Calculated properties

When AgCuZnGeTe4 (space group I-4) (under biaxial strain of +1.5% in the (001) plane, other dimensions fixed) is calculated with GGA-PBEsol (remark: without LO-TO splitting), the top optical phonon is 207 cm-1. We ran SevenNet-l3i5 (machine-learned potential) on YMoPb (space group P4/nmm) (lattice parameters set to YMoGe values) and found that its lowest optical phonon at the zone centre (negative if imaginary) is 44.76 cm⁻¹. When ordered Mg0.5Cd0.5S0.25Se0.75 (space group P3m1) (under biaxial strain of +2% in the (11-20) plane, other dimensions fixed) is calculated with WC, the calculated band gap is 1.05 eV. When K2RuO2F (space group P-3m1) is calculated with LDA (VWN), the net moment is 0.09 μB/atom. We ran PET-OMAD-S+D3(BJ) (machine-learned potential) on iodine pentafluoride (space group Cmc2_1) (remark: doubtful: it relaxed to a cell whose proportions differ from the given one's by over 8%; without LO-TO splitting) and found that its top optical phonon is 657 cm-1. We ran r²SCAN on indium vanadate-V (under biaxial strain of +1.5% in the (100) plane, other dimensions fixed) and found that its energy relative to the unstrained cell is 5.903 meV/atom and its mean in-plane stress, positive in tension is 5.553 GPa. When wurtzite AlSb (space group P63mc) (+1.5% biaxial strain in the (0001) plane) is calculated with r²SCAN, the energy relative to the unstrained cell is 5.231 meV/atom and the mean in-plane stress, positive in tension is 1.840 GPa. We ran GGA-PBEsol on ordered CaAs0.5P3.5 (space group P1) (remark: doubtful) and found that its static permittivity is 13.8. When VMoC2 (space group R3m) is calculated with RPA@r2SCAN, the energy of formation is -0.29 eV/atom. We ran HSE06+D3 on nitrogen (space group P6_3/mmc) (1 GPa) and found that its lattice constant a is 3.461 Å, its density is 1.254 g/cm³ and its mean distance to the nearest neighbour is 1.102 Å. In experiments on N2 (hexagonal, P63/mmc) at ambient pressure, a = 4.03, c = 6.59 Å (39 K). In experiments on N2 (β, hexagonal, P63/mmc) at ambient pressure, the density is 0.995 g/cm³ (X-ray). We ran r²SCAN on KLuO2 (space group P6_3/mmc) and found that its calculated smallest direct gap is 4.277 eV. When ordered Mg0.25Zn0.75Se0.75Te0.25 (space group Amm2) ((001) in-plane biaxial strain of -1.5%) is calculated with LDA, the volume is 23.9 Å³/atom. When Cr7Ge (space group Pm-3) ((001) in-plane biaxial strain of +1%) is calculated with HSE, the lowest optical phonon at the zone centre (negative if imaginary) is 136.3 cm⁻¹. We ran HSE on Y3PdIn2Al3 (space group P-62m) and found that its calculated band gap is 0.00 eV. When LaZnHfAs3 (space group P2_1/m) is calculated with LDA (remark: doubtful: it includes the strain energy of another functional's geometry), the energy of formation is -0.92 eV/atom. We ran GGA-PBEsol on zinc-blende CdSe (space group F-43m) and found that its volume is 28.2 Å³/atom. In experiments on CdSe (P63mc), the volume is 28.05 Å³/atom (diffraction).